Mn2AlAs3 in P-6m2, at 9 GPa
functional: r²SCAN
magnetic moment per atom: 0.83 μB/atom

Ga2InAsSb2 in I-4m2, +1.5% shear strain between [001] and [110]
functional: PBEsol
average nearest-neighbour interatomic distance: 2.835 angstrom
minimum distance from Sb to its nearest neighbors: 2.850 angstrom
maximum first-shell Sb–neighbour separation r_max: 3.043 angstrom

1T-HfS2 in P-3m1, -3.6% biaxial strain in the (0001) plane
functional: PET-OMat-S+D3(BJ) (machine-learned potential)
mean atomic volume: 20.3 Å3/atom

SrAl2PbO6 in I-42m
functional: r²SCAN
ΔHf: -2.57 eV per atom

ScPd4AuZn2 in R-3m
functional: PBE
remark: without LO-TO splitting
highest optical phonon frequency at Γ: 235 1/cm

ZrSn2PtSe8 in C2/m, +4.5% shear strain between [001] and [010]
functional: r²SCAN
calculated minimum direct energy gap: 0.453 eV

AgBiF4 in R-3m
functional: LDA
single-crystal elastic constant C33: 91.30 GPa
single-crystal elastic constant C44: 17.38 GPa
ν_VRH: 0.366
vL (polycrystal): 3.958 km/s
transverse sound velocity vt of the polycrystalline aggregate: 1.822 km/s
Debye characteristic temperature from elastic data: 250.5 K

MoSSe in P6_3mc, (0001) biaxial strain, ε = +2.4%
functional: rev-vdW-DF2
remark: without LO-TO splitting
highest optical phonon frequency at Γ: 417 1/cm
measured: MoSSe (Janus 2H-type monolayer, P3m1): highest zone-centre phonon 441 cm⁻¹ (monolayer, 298 K, Raman)